Calculated properties

Y2SiCrO8 (I-4, No. 82) by PET-MAD-S 1.6 (machine-learned potential) -> mean atomic volume 11.4 Å³/atom
NbIrAgAl (P42/mmc, No. 131) by OFR2 -> mean atomic volume 15.7 Å³/atom
CdTl4P4Se (R3m), +2.4% uniaxial strain along [1-100] by GGA-PBEsol -> mean atomic volume 27.7 Å³/atom
Zr5VC6 (C2/m) by OFR2 -> R at 589 nm 47.20 %, optical constant n at 589 nm 3.873, absorption index k at 589 nm 2.365, optical constant n at 193 nm 1.856, absorption index k at 193 nm 2.111
NiSiP2 (P-4m2, No. 115) by GGA-PBEsol -> mean atomic volume 16.5 Å³/atom
WNi7 (P-6m2, No. 187) by WC -> density of states within about 0.2 eV of the Fermi energy 1.003 states/eV per atom
RhTi7 (Fm-3m, No. 225) by rMS-RPBEl (remark: doubtful: the average over energy may be far from the value at the Fermi level itself, and can even change the other way) -> density of states within about 0.2 eV of the Fermi energy 1.738 states/eV per atom
ordered Al0.75Ga0.25O (C2, No. 5), (001) in-plane biaxial strain of +2% by vdW-DF3-opt2 -> mh* (harmonic average over directions) 1.315 m₀
Sn3Si3N8 (C2) by GGA-PBEsol -> electron effective mass m* 0.25 m₀
Mg4SnSe5 (R-3m, No. 166), +2.25% [0001]/[11-20] shear strain by r²SCAN (remark: doubtful) -> electron effective mass m* 0.29 m₀
Zr2W3TiC6 (P4mm) by PET-OMat-S (machine-learned potential) -> bulk modulus B 279 GPa
Cu3ZnTe4 (P-43m) by SevenNet-l3i5 (machine-learned potential) -> bulk modulus B 39 GPa
Ruddlesden-Popper Ba2SnO4 (I4/mmm), +2% uniaxial strain along [110] by r²SCAN -> photon energy at which the absorption coefficient reaches 10 μm⁻¹ 4.519 eV, R at 589 nm 11.90 %, optical constant n at 589 nm 2.054, absorption index k at 589 nm 0.000, optical constant n at 193 nm 2.480, absorption index k at 193 nm 0.863
W2TiS5Te (Cm, No. 8) by PET-OMat-S+D3(BJ) (machine-learned potential) -> mean atomic volume 19.0 Å³/atom
La3NOS2 (C2/m, No. 12) by r²SCAN -> lattice parameter a 15.87 angstrom, lattice parameter b 4.086 angstrom, unit-cell parameter c 10.06 angstrom, ρ_calc 5.251 g cm⁻³, mean NN distance 2.507 angstrom, cell angle beta (conventional cell) 97.81 degrees
Na3AsS4 (I-42m) by LAK -> calculated smallest direct gap 2.926 eV
C13H12Cl2N2OZn (P-1) by r2SCAN+D3(BJ) (remark: doubtful: the cell isn't fully relaxed) -> electron effective mass m* 6.34 m₀
ordered Mg0.4Cd0.6S (I-4m2, No. 119) by PBEsol+D3(BJ) -> mh* (harmonic average over directions) 0.479 m₀
Hf3ZrO2 (C2/m) by HSE -> calculated energy gap 0.00 eV
cubic perovskite BaBiO3 by WC -> mean atomic volume 16.7 Å³/atom; vs measured: BaBiO3 (C2/m): volume 16.51 Å³/atom (diffraction)
LiMgFeO3 (Imm2, No. 44) by PBEsol+DMFT -> calculated energy gap 3.62 eV
La5Lu3Sb8 (R-3m, No. 166) by BLYP (remark: doubtful: it includes the strain energy of another functional's geometry) -> formation energy -1.17 eV per atom
PbCa3O4 (Pm-3m, No. 221) by PBEsol+D3 -> mean atomic volume 14.6 Å³/atom
Ti7Bi (I4/mmm, No. 139), (110) in-plane biaxial strain of -3% by GGA-PBEsol -> density of states within about 0.2 eV of the Fermi energy 1.383 states/eV per atom, strain energy 25.86 meV per atom, direction-averaged in-plane stress σip (positive for tension) -8.038 GPa